cubic double perovskite strontium aluminum niobate, uniaxial strain ε = +1.6% along [110] by r2SCAN+D3(BJ)-ATM → average volume per atom 11.8 Å3/atom
monoclinic BaLaH5 [C2/c, monoclinic] by HSE → average volume per atom 16.2 Å3/atom
orthorhombic scandium dioxide (ScO2) [Immm, orthorhombic] by PET-MAD-S 1.6 (machine-learned potential) → average volume per atom 10.9 Å3/atom
WSi [P4/nmm], -1% uniaxial strain along [100] by GGA-PBEsol → average volume per atom 13.8 Å3/atom
tetragonal Zr2MoAu [P4/mmm, tetragonal] by PET-MAD-S 1.6 (machine-learned potential) → average volume per atom 19.3 Å3/atom
rhombohedral Sc2Mn3Fe [R-3m, rhombohedral] by GGA-PBEsol → average volume per atom 13.4 Å3/atom
cubic Mg4Au4Al3Ga [P-43m, cubic] by r²SCAN → average volume per atom 19.8 Å3/atom
211 MAX phase Ta2AlC, (11-20) in-plane biaxial strain of -3% by HSE → average volume per atom 13.7 Å3/atom
L12 PtPd3 [Pm-3m], -2% biaxial strain in the (001) plane by GGA-PBEsol → average volume per atom 14.4 Å3/atom
GaInNAs [Pmn21], -2% biaxial strain in the (001) plane by r²SCAN → average volume per atom 18.4 Å3/atom
SnGe [P63mc], +0.5% uniaxial strain along [0001] by SCAN → average volume per atom 28.9 Å3/atom
tetragonal Y2BiO2 [I4/mmm, tetragonal], uniaxial strain ε = +1.5% along [100] by GGA-PBEsol → average volume per atom 19.7 Å3/atom
tetragonal DyIrSi3 [I4mm, tetragonal], uniaxial strain ε = +1% along [100] by PET-OMat-S (machine-learned potential) → average volume per atom 17.3 Å3/atom
trigonal CdZn3S3Te [P3m1, trigonal], uniaxial strain ε = +0.75% along [1-100] by PET-MAD-S 1.6 (machine-learned potential) → average volume per atom 23.2 Å3/atom
triclinic ScInGeAl [P-1, triclinic] by HISS → average volume per atom 19.1 Å3/atom
orthorhombic PtGeTe [Pmn21, orthorhombic] by r2SCAN+SOC → average volume per atom 21.6 Å3/atom
trigonal MgCeCo2P2 [P-3m1, trigonal] by r²SCAN → average volume per atom 14.8 Å3/atom
Zr3NbC2N2 [P-6m2] by r2SCAN-L → average volume per atom 12.1 Å3/atom
monoclinic zinc molybdate (ZnMoO4) [P21/c, monoclinic] by r2SCAN+D3(BJ)-ATM → average volume per atom 26.0 Å3/atom [experimental value: ZnMoO4 (P-1): volume = 14.27 Å³/atom (diffraction)]
trigonal In2Al2PAs3 [P3m1, trigonal] by r²SCAN → average volume per atom 24.9 Å3/atom
hexagonal Cu3Sn [P63/mmc, hexagonal], (0001) in-plane biaxial strain of -2% by PET-OMAD-S (machine-learned potential) → average volume per atom 13.6 Å3/atom [experimental value: unstrained Cu3Sn (Cmcm): volume = 14.29 Å³/atom (293 K, diffraction)]
tetragonal Pd8Ag [I4/mmm, tetragonal] by EAM (force field) → average volume per atom 14.9 Å3/atom
tetragonal La2O2BrI [P4mm, tetragonal] by SevenNet-l3i5+D3(BJ) (machine-learned potential) → average volume per atom 23.7 Å3/atom
monoclinic CoPt3 [C2/m, monoclinic], (001) in-plane biaxial strain of +1.2% by GGA-PBEsol → average volume per atom 14.3 Å3/atom [experimental value: unstrained CoPt3 (Pm-3m): volume = 14.06 Å³/atom (diffraction)]
orthorhombic Cs2CdBr [Cmcm, orthorhombic] by HSE → average volume per atom 54.8 Å3/atom
hexagonal SrIr3Ga2 [P6/mmm, hexagonal] by LDA → average volume per atom 17.2 Å3/atom
tetragonal MgCd2Zn2Se5 [I-4m2, tetragonal] by LDA → average volume per atom 24.8 Å3/atom
orthorhombic RbAgO2 [Cmcm, orthorhombic] by r2SCAN+D4 → average volume per atom 20.7 Å3/atom
hexagonal SrMgAl4 [P6/mmm, hexagonal] by mBEEF → average volume per atom 22.3 Å3/atom
rhombohedral IrRh [R-3m, rhombohedral] by PET-OMAD-S (machine-learned potential) → average volume per atom 13.8 Å3/atom
rhombohedral Ta3WO6 [R3, rhombohedral] by r²SCAN → average volume per atom 11.3 Å3/atom
trigonal K3H2F [P-3m1, trigonal] by LDA → average volume per atom 19.2 Å3/atom